{"formula": "RbBaP", "sg": "F4̄3m, no. 216", "xc": "PBEsol on HSE06 bands + SOC", "electron mobility at 300 K (mean over directions) [cm²/(V s)]": 131.1}
{"formula": "MgZn₂O₃", "sg": "I4̄m2, no. 119", "case": "at 10 GPa", "xc": "PBEsol on HSE06 bands + SOC", "electron mobility at 300 K (mean over directions) [cm²/(V s)]": 193.5, "electron mobility at 300 K (in the basal plane) [cm²/(V s)]": 196.4, "electron mobility at 300 K (along c) [cm²/(V s)]": 187.7}
{"formula": "AlBP₂", "sg": "R3m, no. 160", "case": "+1.2% shear strain between [1-100] and [0001]", "xc": "PBEsol on HSE06 bands + SOC", "remark": "doubtful", "electron mobility at 300 K (mean over directions) [cm²/(V s)]": 666.5, "hole mobility at 300 K (mean over directions) [cm²/(V s)]": 305.8}
{"formula": "WSSe", "sg": "R3m, no. 160", "case": "+0.5% biaxial strain in the (0001) plane", "xc": "PBEsol on HSE06 bands + SOC", "remark": "doubtful", "electron mobility at 300 K (mean over directions) [cm²/(V s)]": 461.9, "electron mobility at 300 K (in the strained plane, on average) [cm²/(V s)]": 453.1}
{"formula": "Zn₂STe", "sg": "P3m1, no. 156", "case": "+3% uniaxial strain along [0001]", "xc": "PBEsol on HSE06 bands + SOC", "electron mobility at 300 K (mean over directions) [cm²/(V s)]": 317.0, "electron mobility at 300 K (along the stress) [cm²/(V s)]": 425.7, "electron mobility at 300 K (across the stress, on average) [cm²/(V s)]": 262.7, "hole mobility at 300 K (mean over directions) [cm²/(V s)]": 99.44, "hole mobility at 300 K (along the stress) [cm²/(V s)]": 18.74, "hole mobility at 300 K (across the stress, on average) [cm²/(V s)]": 139.8}
{"formula": "InB₃N₄", "sg": "Cm, no. 8", "case": "+0.5% biaxial strain in the (001) plane", "xc": "PBEsol on HSE06 bands + SOC", "electron mobility at 300 K (mean over directions) [cm²/(V s)]": 115.8, "electron mobility at 300 K (in the strained plane, on average) [cm²/(V s)]": 89.28, "electron mobility at 300 K (normal to the strained plane) [cm²/(V s)]": 169.0, "hole mobility at 300 K (mean over directions) [cm²/(V s)]": 13.52, "hole mobility at 300 K (in the strained plane, on average) [cm²/(V s)]": 18.65, "hole mobility at 300 K (normal to the strained plane) [cm²/(V s)]": 3.260}
{"formula": "Ge₂Si", "sg": "P3m1, no. 156", "case": "-0.75% biaxial strain in the (0001) plane", "xc": "PBEsol on HSE06 bands + SOC", "remark": "doubtful", "electron mobility at 300 K (mean over directions) [cm²/(V s)]": 901.2, "electron mobility at 300 K (in the strained plane, on average) [cm²/(V s)]": 878.9, "electron mobility at 300 K (normal to the strained plane) [cm²/(V s)]": 945.8, "hole mobility at 300 K (mean over directions) [cm²/(V s)]": 3701, "hole mobility at 300 K (in the strained plane, on average) [cm²/(V s)]": 5012, "hole mobility at 300 K (normal to the strained plane) [cm²/(V s)]": 1077}
{"formula": "Sc₂GaAlN₄", "sg": "I4̄, no. 82", "case": "+1.6% biaxial strain in the (001) plane", "xc": "PBEsol on HSE06 bands + SOC", "electron mobility at 300 K (mean over directions) [cm²/(V s)]": 55.46, "electron mobility at 300 K (in the strained plane, on average) [cm²/(V s)]": 56.66, "electron mobility at 300 K (normal to the strained plane) [cm²/(V s)]": 53.07}
{"formula": "2H-WSe₂", "sg": "P6₃/mmc, no. 194", "case": "at 3 GPa", "xc": "PBEsol on HSE06 bands + SOC", "remark": "doubtful", "electron mobility at 300 K (mean over directions) [cm²/(V s)]": 280.4, "electron mobility at 300 K (in the basal plane) [cm²/(V s)]": 270.1, "electron mobility at 300 K (along c) [cm²/(V s)]": 301.0, "experiment": "WSe2 (2H, P63/mmc): electron mobility = 100 cm²/(V s) (in the basal plane, Hall mobility, n-type); WSe2 (P63/mmc) at ambient pressure: electron mobility = 100 cm²/(V s)"}
{"formula": "GaAlP₂", "sg": "R3m, no. 160", "case": "+1.5% biaxial strain in the (0001) plane", "xc": "PBEsol on HSE06 bands + SOC", "electron mobility at 300 K (mean over directions) [cm²/(V s)]": 271.8, "electron mobility at 300 K (in the strained plane, on average) [cm²/(V s)]": 298.7, "electron mobility at 300 K (normal to the strained plane) [cm²/(V s)]": 218.0, "hole mobility at 300 K (in the strained plane, on average) [cm²/(V s)]": 91.79}
{"formula": "wurtzite AlP", "sg": "P6₃mc, no. 186", "case": "at 1 GPa", "xc": "PBEsol on HSE06 bands + SOC", "electron mobility at 300 K (mean over directions) [cm²/(V s)]": 330.0, "electron mobility at 300 K (in the basal plane) [cm²/(V s)]": 428.4, "electron mobility at 300 K (along c) [cm²/(V s)]": 133.0, "hole mobility at 300 K (mean over directions) [cm²/(V s)]": 109.3, "hole mobility at 300 K (in the basal plane) [cm²/(V s)]": 121.6, "hole mobility at 300 K (along c) [cm²/(V s)]": 84.59, "experiment": "AlP (phase not stated) at ambient pressure: electron mobility = 80 cm²/(V s) (300 K, Hall mobility, relatively pure samples); AlP (zincblende, F-43m) at ambient pressure: electron mobility = 80 cm²/(V s) (300 K, high purity)"}
{"formula": "Ga₃AlN₄", "sg": "Amm2, no. 38", "case": "+3% uniaxial strain along [001]", "xc": "PBEsol on HSE06 bands + SOC", "electron mobility at 300 K (mean over directions) [cm²/(V s)]": 1632, "electron mobility at 300 K (along the stress) [cm²/(V s)]": 1606, "electron mobility at 300 K (across the stress, on average) [cm²/(V s)]": 1645, "hole mobility at 300 K (mean over directions) [cm²/(V s)]": 115.7, "hole mobility at 300 K (along the stress) [cm²/(V s)]": 81.63, "hole mobility at 300 K (across the stress, on average) [cm²/(V s)]": 132.7, "experiment": "Al0.25Ga0.75N (alloy, amorphous): electron mobility = 63.1 cm²/(V s) (film, 4.6e+10 carriers per cm³, Hall mobility, undoped, pulsed laser deposited)"}
{"formula": "BaSbH", "sg": "R3m", "xc": "PBEsol on HSE06 bands + SOC", "electron mobility at 300 K (mean over directions) [cm²/(V s)]": 57.79, "electron mobility at 300 K (in the basal plane) [cm²/(V s)]": 52.46, "electron mobility at 300 K (along c) [cm²/(V s)]": 68.45, "hole mobility at 300 K (mean over directions) [cm²/(V s)]": 179.6, "hole mobility at 300 K (in the basal plane) [cm²/(V s)]": 197.7, "hole mobility at 300 K (along c) [cm²/(V s)]": 143.3}
{"formula": "ZnSnP₂", "sg": "P4̄m2, no. 115", "xc": "PBEsol on HSE06 bands + SOC", "remark": "doubtful", "electron mobility at 300 K (mean over directions) [cm²/(V s)]": 1218, "electron mobility at 300 K (in the basal plane) [cm²/(V s)]": 1197, "electron mobility at 300 K (along c) [cm²/(V s)]": 1261, "hole mobility at 300 K (mean over directions) [cm²/(V s)]": 238.0, "hole mobility at 300 K (in the basal plane) [cm²/(V s)]": 241.1, "hole mobility at 300 K (along c) [cm²/(V s)]": 231.8, "experiment": "ZnSnP2 (I-42d): hole mobility = 55 cm²/(V s) (295 K); ZnSnP2 (chalcopyrite, I-42d): hole mobility = 55 cm²/(V s)"}
{"formula": "YSc₂InN₄", "sg": "Cmmm, no. 65", "xc": "PBEsol on HSE06 bands + SOC", "electron mobility at 300 K (mean over directions) [cm²/(V s)]": 222.0, "electron mobility at 300 K (in the strained plane, on average) [cm²/(V s)]": 182.2, "electron mobility at 300 K (normal to the strained plane) [cm²/(V s)]": 301.7}
{"formula": "PtS", "sg": "P4₂/mmc, no. 131", "xc": "PBEsol on HSE06 bands + SOC", "electron mobility at 300 K (mean over directions) [cm²/(V s)]": 389.5, "electron mobility at 300 K (in the basal plane) [cm²/(V s)]": 266.7, "electron mobility at 300 K (along c) [cm²/(V s)]": 635.1}
{"formula": "hexagonal GaP", "xc": "PBEsol on HSE06 bands + SOC", "electron mobility at 300 K (mean over directions) [cm²/(V s)]": 188.7, "electron mobility at 300 K (in the basal plane) [cm²/(V s)]": 204.8, "electron mobility at 300 K (along c) [cm²/(V s)]": 156.4, "electron mobility at 300 K (in the strained plane, on average) [cm²/(V s)]": 180.6, "electron mobility at 300 K (normal to the strained plane) [cm²/(V s)]": 204.8, "hole mobility at 300 K (mean over directions) [cm²/(V s)]": 234.3, "experiment": "GaP (F-43m): electron mobility = 200 cm²/(V s); GaP (phase not stated): hole mobility = 150 cm²/(V s) (298 K, intrinsic, nominal value); GaP (zincblende, F-43m): electron mobility = 160 cm²/(V s) (300 K, donor density about 1e17 cm-3), electron mobility = 200 cm²/(V s) (300 K, donor density about 1e15 cm-3)"}
{"formula": "wurtzite InP", "sg": "P63mc", "case": "+1.5% uniaxial strain along [1-100]", "xc": "PBEsol on HSE06 bands + SOC", "electron mobility at 300 K (mean over directions) [cm²/(V s)]": 3662, "electron mobility at 300 K (along the stress) [cm²/(V s)]": 3520, "electron mobility at 300 K (across the stress, on average) [cm²/(V s)]": 3733, "hole mobility at 300 K (mean over directions) [cm²/(V s)]": 214.5, "hole mobility at 300 K (along the stress) [cm²/(V s)]": 103.3, "hole mobility at 300 K (across the stress, on average) [cm²/(V s)]": 270.1, "experiment": "InP (cubic, -43m, F-43m): electron mobility = 4600 cm²/(V s) (300 K, undoped); unstrained InP (F-43m): hole mobility = 150 cm²/(V s) (295 K)"}
{"formula": "GaAlN₂", "sg": "P4/nmm, no. 129", "case": "at 5 GPa", "xc": "PBEsol on HSE06 bands + SOC", "electron mobility at 300 K (mean over directions) [cm²/(V s)]": 556.7, "electron mobility at 300 K (in the basal plane) [cm²/(V s)]": 597.1, "electron mobility at 300 K (along c) [cm²/(V s)]": 475.7, "hole mobility at 300 K (mean over directions) [cm²/(V s)]": 147.2, "hole mobility at 300 K (in the basal plane) [cm²/(V s)]": 136.1, "hole mobility at 300 K (along c) [cm²/(V s)]": 169.3, "experiment": "Al0.5Ga0.5N (alloy, P63mc): electron mobility = 33.6 cm²/(V s) (film, doped, 1.4e+18 carriers per cm³, 295 K, Hall mobility, van der Pauw Hall effect), electron mobility = 74 cm²/(V s) (film, 4.4e+18 carriers per cm³, n-type, Si-In co-doped); Al0.5Ga0.5N (alloy, wurtzite, P63mc): hole mobility = 2.7 cm²/(V s) (film, 2.2e+17 carriers per cm³, p-type, Mg-doped, on AlN/sapphire template)"}
{"formula": "Ag₂InGaO₄", "sg": "P3̄m1, no. 164", "xc": "PBEsol on HSE06 bands + SOC", "electron mobility at 300 K (mean over directions) [cm²/(V s)]": 280.9, "electron mobility at 300 K (in the basal plane) [cm²/(V s)]": 234.4, "electron mobility at 300 K (along c) [cm²/(V s)]": 373.9}
{"formula": "CuPt-ordered GaAlAs₂", "case": "+0.75% biaxial strain in the (0001) plane", "xc": "PBEsol on HSE06 bands + SOC", "electron mobility at 300 K (mean over directions) [cm²/(V s)]": 3883, "electron mobility at 300 K (in the strained plane, on average) [cm²/(V s)]": 4350, "electron mobility at 300 K (normal to the strained plane) [cm²/(V s)]": 2948, "hole mobility at 300 K (mean over directions) [cm²/(V s)]": 286.4, "hole mobility at 300 K (in the strained plane, on average) [cm²/(V s)]": 171.0, "hole mobility at 300 K (normal to the strained plane) [cm²/(V s)]": 517.3}
{"formula": "ZnGeN₂", "sg": "I4̄2d, no. 122", "case": "-0.5% biaxial strain in the (001) plane", "xc": "PBEsol on HSE06 bands + SOC", "electron mobility at 300 K (mean over directions) [cm²/(V s)]": 1141, "electron mobility at 300 K (in the strained plane, on average) [cm²/(V s)]": 1104, "electron mobility at 300 K (normal to the strained plane) [cm²/(V s)]": 1215, "hole mobility at 300 K (mean over directions) [cm²/(V s)]": 86.70, "hole mobility at 300 K (in the strained plane, on average) [cm²/(V s)]": 74.59, "hole mobility at 300 K (normal to the strained plane) [cm²/(V s)]": 110.9, "experiment": "ZnGeN2 (phase not stated): electron mobility = 17 cm²/(V s) (298 K, Hall mobility, highest among MOCVD films on sapphire, unintentional n-type 2e18-2e19 cm-3)"}
{"formula": "Ca2SSe", "sg": "P4/mmm", "case": "-0.75% biaxial strain in the (001) plane", "xc": "PBEsol on HSE06 bands + SOC", "electron mobility at 300 K (mean over directions) [cm²/(V s)]": 70.21, "electron mobility at 300 K (in the strained plane, on average) [cm²/(V s)]": 71.45, "electron mobility at 300 K (normal to the strained plane) [cm²/(V s)]": 67.72, "hole mobility at 300 K (mean over directions) [cm²/(V s)]": 38.80, "hole mobility at 300 K (in the strained plane, on average) [cm²/(V s)]": 43.31, "hole mobility at 300 K (normal to the strained plane) [cm²/(V s)]": 29.78}
{"formula": "GaAl₂N₃", "sg": "I4̄m2, no. 119", "xc": "PBEsol on HSE06 bands + SOC", "electron mobility at 300 K (mean over directions) [cm²/(V s)]": 567.9, "electron mobility at 300 K (in the basal plane) [cm²/(V s)]": 520.4, "electron mobility at 300 K (along c) [cm²/(V s)]": 663.0, "electron mobility at 300 K (along the stress) [cm²/(V s)]": 663.0, "electron mobility at 300 K (across the stress, on average) [cm²/(V s)]": 520.4, "hole mobility at 300 K (mean over directions) [cm²/(V s)]": 49.19}
{"formula": "zinc-blende BeTe", "case": "-1.5% uniaxial strain along [001]", "xc": "PBEsol on HSE06 bands + SOC", "electron mobility at 300 K (mean over directions) [cm²/(V s)]": 485.8, "electron mobility at 300 K (along the stress) [cm²/(V s)]": 141.5, "electron mobility at 300 K (across the stress, on average) [cm²/(V s)]": 658.0, "hole mobility at 300 K (mean over directions) [cm²/(V s)]": 680.1, "hole mobility at 300 K (along the stress) [cm²/(V s)]": 730.9, "hole mobility at 300 K (across the stress, on average) [cm²/(V s)]": 654.7, "experiment": "unstrained BeTe (zincblende, F-43m): hole mobility = 20 cm²/(V s) (298 K)"}
{"formula": "B2AsSb", "sg": "R3m", "case": "+0.8% biaxial strain in the (0001) plane", "xc": "PBEsol on HSE06 bands + SOC", "electron mobility at 300 K (mean over directions) [cm²/(V s)]": 617.0, "electron mobility at 300 K (in the strained plane, on average) [cm²/(V s)]": 646.4, "electron mobility at 300 K (normal to the strained plane) [cm²/(V s)]": 558.3, "hole mobility at 300 K (in the strained plane, on average) [cm²/(V s)]": 4363}
{"formula": "YScN₂", "sg": "Pmmn, no. 59", "case": "+1.5% biaxial strain in the (001) plane", "xc": "PBEsol on HSE06 bands + SOC", "electron mobility at 300 K (mean over directions) [cm²/(V s)]": 367.5, "electron mobility at 300 K (in the strained plane, on average) [cm²/(V s)]": 365.8, "electron mobility at 300 K (normal to the strained plane) [cm²/(V s)]": 370.8, "hole mobility at 300 K (mean over directions) [cm²/(V s)]": 192.7, "hole mobility at 300 K (in the strained plane, on average) [cm²/(V s)]": 144.3, "hole mobility at 300 K (normal to the strained plane) [cm²/(V s)]": 289.4}
{"formula": "In2BP3", "sg": "I-4m2", "case": "-1.5% biaxial strain in the (001) plane", "xc": "PBEsol on HSE06 bands + SOC", "electron mobility at 300 K (mean over directions) [cm²/(V s)]": 153.4, "electron mobility at 300 K (in the strained plane, on average) [cm²/(V s)]": 203.2, "electron mobility at 300 K (normal to the strained plane) [cm²/(V s)]": 53.92, "hole mobility at 300 K (mean over directions) [cm²/(V s)]": 295.4, "hole mobility at 300 K (in the strained plane, on average) [cm²/(V s)]": 292.2, "hole mobility at 300 K (normal to the strained plane) [cm²/(V s)]": 301.8}
{"formula": "HfSnS4", "sg": "P-3m1", "xc": "PBEsol on HSE06 bands + SOC", "electron mobility at 300 K (mean over directions) [cm²/(V s)]": 54.42, "electron mobility at 300 K (in the basal plane) [cm²/(V s)]": 63.95, "electron mobility at 300 K (along c) [cm²/(V s)]": 35.37, "electron mobility at 300 K (in the strained plane, on average) [cm²/(V s)]": 63.95, "electron mobility at 300 K (normal to the strained plane) [cm²/(V s)]": 35.37, "hole mobility at 300 K (mean over directions) [cm²/(V s)]": 19.00}
{"formula": "TiIrZnAl", "sg": "F4̄3m, no. 216", "case": "-3% uniaxial strain along [111]", "xc": "PBEsol on HSE06 bands + SOC", "electron mobility at 300 K (mean over directions) [cm²/(V s)]": 32.99, "electron mobility at 300 K (along the stress) [cm²/(V s)]": 32.94, "electron mobility at 300 K (across the stress, on average) [cm²/(V s)]": 33.02, "hole mobility at 300 K (mean over directions) [cm²/(V s)]": 101.3, "hole mobility at 300 K (along the stress) [cm²/(V s)]": 107.6, "hole mobility at 300 K (across the stress, on average) [cm²/(V s)]": 98.15}
{"formula": "B3NP2", "sg": "Imm2", "case": "-1.5% uniaxial strain along [010]", "xc": "PBEsol on HSE06 bands + SOC", "electron mobility at 300 K (mean over directions) [cm²/(V s)]": 578.4, "electron mobility at 300 K (along the stress) [cm²/(V s)]": 909.0, "electron mobility at 300 K (across the stress, on average) [cm²/(V s)]": 413.1, "hole mobility at 300 K (along the stress) [cm²/(V s)]": 149.6}
{"formula": "MgZnO₂", "sg": "P4/mmm, no. 123", "case": "+1% uniaxial strain along [110]", "xc": "PBEsol on HSE06 bands + SOC", "remark": "doubtful", "electron mobility at 300 K (mean over directions) [cm²/(V s)]": 305.1, "electron mobility at 300 K (along the stress) [cm²/(V s)]": 297.1, "electron mobility at 300 K (across the stress, on average) [cm²/(V s)]": 309.1}